GFN1-xTB (tight binding) run on Si₅C₃Ge₂ in #160 (remark: doubtful: it relaxed to a cell whose proportions differ from the given one's by over 8%) finished: D(E) averaged from about 0.4 eV below to about 0.4 eV above E_F = 0.110 states/eV per atom, G_VRH = 68.60 GPa, Young's modulus (Voigt–Reuss–Hill average) = 173.8 GPa, elastic stiffness c11 = 207.9 GPa, elastic stiffness c12 = 59.74 GPa, elastic stiffness c13 = 76.25 GPa
DFT (r2SCAN) run on MgZn₃O₄ in #156 finished: a-axis lattice constant = 3.251 Å, unit cell dimension c = 20.73 Å
DFT (PBEsol) run on ScTaO₄(010) surface in #2, 15.3 Å thick layer finished: ionisation energy = 3.66 eV
HSE06@PBE run on zinc-blende InP in F-43m, (110) surface, 8.4 Å film finished: E_vac − E_CBM = 3.80 eV; vs expt.: electron affinity 4.38 eV (single crystal, (110) face, photoelectric threshold minus gap)
PET-OMat-S+D3(BJ) (machine-learned potential) run on Ga₃Te₂Se in #8 finished: formation energy = -0.38 eV/atom
MACE-MPA-0+D3(BJ) (machine-learned potential) run on Ca₂TiSnO₆ in #146 finished: v_t (polycrystal) = 3.618 km s⁻¹, Debye characteristic temperature from elastic data = 514.0 K
vdW-DF run on In₂GaAs₃(100) surface in #119, 8.4 Å thick layer (remark: doubtful: it includes the strain energy of another functional's geometry) finished: E_surf = 0.49 J m⁻²
DFT (PBE) run on NiCuAl₂ in #123 finished: lowest zone-centre optic mode frequency (negative when imaginary) = 145.3 cm⁻¹
rev-vdW-DF2 run on MnNiAl₂(110) surface in #123, 3.9 Å thick layer finished: D(E) averaged from about 0.2 eV below to about 0.2 eV above E_F = 0.674 states/eV per atom, degree of spin polarisation around E_F = 21.77 %, highest spin magnetic moment among all atomic sites = 2.271 μB
DFT (PBE) run on TaWSe₄, point defect Sb_Ta in a sheet, 1/6 substitution finished: D(E) averaged from about 0.4 eV below to about 0.4 eV above E_F = 0.343 states/eV per atom
DFT-LDA run on GaAs finished: G_VRH = 45.97 GPa, Young's modulus (Voigt–Reuss–Hill average) = 114.1 GPa, elastic stiffness c11 = 116.5 GPa, elastic stiffness c12 = 52.03 GPa, elastic stiffness c44 = 58.29 GPa, Poisson's ratio ν_H in the Hill approximation = 0.241; vs expt.: shear modulus 46.6 GPa, Young's modulus 123 GPa, C11 119 GPa (300 K), C12 53.8 GPa (cubic, single crystal), C44 59.44 GPa (single crystal, 300 K), Poisson's ratio 0.24
DFT (PBEsol) run on PtCu₂ in #11 finished: atomic volume = 12.8 A^3/atom
DFT (PBE) run on CaCdF₄(101) surface in #123, 9.5 Å thick layer finished: E_vac − E_CBM = 3.85 eV
DFT (PBE) run on zinc-blende SiGe(110) surface, 11.7 Å layer with hydrogen surface passivation finished: E_vac − E_CBM = 3.49 eV
MACE-MPA-0 (machine-learned potential) run on Ni(111) surface, 9.9 Å thick layer finished: E_surf = 2.61 J m⁻²; vs expt.: Ni (Fm-3m): mean surface energy 1.73 J/m²
DFT (PBEsol) run on Li₉Al₄(001) surface in #12, 15.5 Å thick layer finished: D(E) averaged from about 0.2 eV below to about 0.2 eV above E_F = 0.271 states/eV per atom
DFT (PBEsol) run on marcasite-type RuAs₂, neutral point defect Nᵢ, simulation box of 24 atoms (remark: doubtful: the moment doesn't fit the electron count, so bands are partly filled on this k-mesh) finished: total magnetic moment per cell = 0.757 μB, highest spin magnetic moment among all atomic sites = 0.170 μB
DFT (PBE) run on CuAu-ordered InGaSb2 in P-4m2, Cd substituting for Ga, 1 in 8 finished: energy of substitution = 0.34 eV
WC run on MnZn(110) surface in #221, 10.4 Å thick layer finished: D(E) averaged from about 0.2 eV below to about 0.2 eV above E_F = 0.793 states/eV per atom, degree of spin polarisation around E_F = -58.49 %, highest spin magnetic moment among all atomic sites = 3.283 μB
DFT (PBEsol) run on H₂Al₂SO₃, neutral point defect V_S in a sheet, simulation box of 32 atoms (remark: doubtful) finished: ionisation energy = 4.22 eV
DFT (PBE) run on Mg₆P₃Br₂Cl in #155 finished: atomic volume = 25.2 A^3/atom
DFT (PBE) run on SiSn(100) surface in #44, 8.4 Å layer with hydrogen surface passivation finished: computed VBM–CBM gap = 1.12 eV
DFT-LDA run on alpha-SnS(010) surface in #62, 4.0 Å thick layer finished: E_vac − E_CBM = 4.16 eV; vs expt.: SnS (Pnma): electron affinity 3.65 eV (single crystal, 300 K, XPS and IPES)
DFT (PBE) run on SrCoNiAs2 in I-4m2, (100) surface, 8.1 Å film finished: D(E) averaged from about 0.2 eV below to about 0.2 eV above E_F = 0.609 states/eV per atom, degree of spin polarisation around E_F = 7.19 %
SevenNet-0 (machine-learned potential) run on Ni₃Fe(100) surface in #59, 6.1 Å thick layer finished: E_surf = 1.74 J m⁻²
vdW-DF2 run on TaMoSe₄ in #187, point defect Te_Se (next to 3 Ta), 1/16 substitution (remark: doubtful: it includes the strain energy of another functional's geometry) finished: energy of substitution = 0.99 eV
DFT (PBEsol) run on gamma-LiAlO₂(001) surface, 4.7 Å thick layer finished: E_surf = 1.69 J m⁻²
DFT (PBE) run on Co₂B(101) surface in #140, 8.1 Å thick layer finished: magnetic moment = 0.72 μB per atom
optB88-vdW run on WNbSe₂Te₂ in #156, neutral point defect V_Nb, 24-atom cell, chemical potentials of the pure elements (remark: doubtful: it includes the strain energy of another functional's geometry) finished: defect formation enthalpy ΔH_f = 2.38 eV
r²SCAN+rVV10 run on PtNiSi₂(100) surface in #31, 5.2 Å thick layer (remark: doubtful: it includes the strain energy of another functional's geometry) finished: E_surf = 1.96 J m⁻²
DFT (r2SCAN) run on Cd₅ZnS₂Se₄ in #156, neutral point defect Se_S (site 2 of 2), 36-atom cell, chemical potentials of the pure elements finished: defect formation enthalpy ΔH_f = 0.10 eV
AM05 run on PdNi7Ge4Si4 in Pm, Pb substituting for Ge (next to 6 Ni and 2 Si), 25% Pb finished: D(E) averaged from about 0.4 eV below to about 0.4 eV above E_F = 0.338 states/eV per atom